DFT results

1. ordered LaPtI0.5Br0.5 in C2/m: PET-OMat-S+D3(BJ) (machine-learned potential) volume 30.6 Å³/atom
2. ordered Sc2Hf0.5Zr0.5Co3 in I4/mmm: r²SCAN volume 15.8 Å³/atom
3. Y6WO12 in R-3, biaxially strained by -3% in the (11-20) plane: PBEsol volume 12.8 Å³/atom [experimental value: unstrained Y6WO12 (R-3): volume = 13.45 Å³/atom (diffraction)]
4. RuSi2Al6 in P-62m: HSE06 volume 15.8 Å³/atom
5. ordered Ta5Mo0.5W0.5 in C2/m, biaxially strained by +1.5% in the (001) plane: EAM (force field) volume 17.8 Å³/atom
6. WPtCu in P-6m2: PBEsol volume 13.9 Å³/atom
7. ordered Ga0.4Al0.6As in Cm: r²SCAN+D4 volume 22.6 Å³/atom
8. ordered In0.2Ga0.6Al0.2As0.4Sb0.6 in Cm, at 4.5 GPa: PBEsol volume 25.3 Å³/atom
9. ZnV2O4 in Fd-3m: r²SCAN (remark: not the ground state) volume 10.5 Å³/atom [experimental value: volume = 10.62 Å³/atom (diffraction)]
10. ordered Ta2Si0.75Ge0.25 in P422: PBEsol volume 16.0 Å³/atom
11. CaLa2Te3 in P-3m1: AM05 volume 32.6 Å³/atom
12. ScAgSn in Amm2: PBEsol volume 20.3 Å³/atom [experimental value: ScAgSn (P-62m): volume = 20.94 Å³/atom (293 K, diffraction)]
13. ordered YIn0.5Ga0.5 in Amm2: PBEsol volume 25.2 Å³/atom
14. ordered ScAl0.5Ga0.5 in Fm-3m: MS0 volume 19.1 Å³/atom
15. CdHg3Zn2Se6 in P3m1: Stillinger-Weber (force field) volume 26.1 Å³/atom
16. ordered Hg0.2Cd0.8Se0.2Te0.8 in R3m, biaxially strained by +1.5% in the (0001) plane: LDA volume 32.9 Å³/atom